## Ni5Co3Al8 in Pmmm
DFT-PBEsol results
net moment: 0.07 μB per atom

## fcc nickel
DFT (LDA) results
volume: 10.0 Å³ per atom
measured: volume 10.94 Å³/atom (diffraction)

## chalcopyrite silver aluminum ditelluride, +0.8% (001) biaxial strain
DFT-r2SCAN results
calculated band gap: 1.52 eV
measured: unstrained AgAlTe2 (I-42d): band gap 2.35 eV

## hexagonal gallium mononitride, -1% (0001) biaxial strain
Stillinger-Weber (force field) results
remark: without LO-TO splitting
top optical phonon: 878 cm⁻¹
measured: unstrained GaN (P63mc): highest zone-centre phonon 692 cm⁻¹ (300 K, inelastic x-ray scattering)

## Sn2ZrTe3S2Se in P3m1
PBE+D3(BJ) results
energy of formation: -0.58 eV per atom

## ordered Ge0.25Si0.75O2 in C2, -2.4% (001) biaxial strain
SCAN results
mean electron mass: 0.58 electron masses

## WMo3O12 in Pm
rev-vdW-DF2 results
hole mass (harmonic mean over directions): 1.772 m_e

## CsCl-type CuTi
EAM (force field) results
remark: without LO-TO splitting
top optical phonon: 253 cm⁻¹

## CNNb2 in P-3m1, +2% (0001) biaxial strain
LAK results
volume: 11.5 Å³ per atom

## antiperovskite Fe3NRh
DFT-PBE results
density of states within about 0.2 eV of the Fermi level: 0.918 states/eV per atom
spin polarisation near the Fermi level: -38.09 %
largest spin moment on one atom: 2.591 μB
Drude plasma energy (mean over directions): 4.458 eV
resistivity times mean free path, ρλ (mean over directions): 9.088 10⁻¹⁶ Ω m²

## NbTe2 (niobium(IV) telluride) in R3m, at 8 GPa
PBE+D3(BJ) results
volume: 22.5 Å³ per atom
measured: NbTe2 (C2/m) at ambient pressure: volume 26.20 Å³/atom (diffraction)

## MoO9W2 in P-3m1
HSE06@PBE results
calculated smallest direct gap: 2.117 eV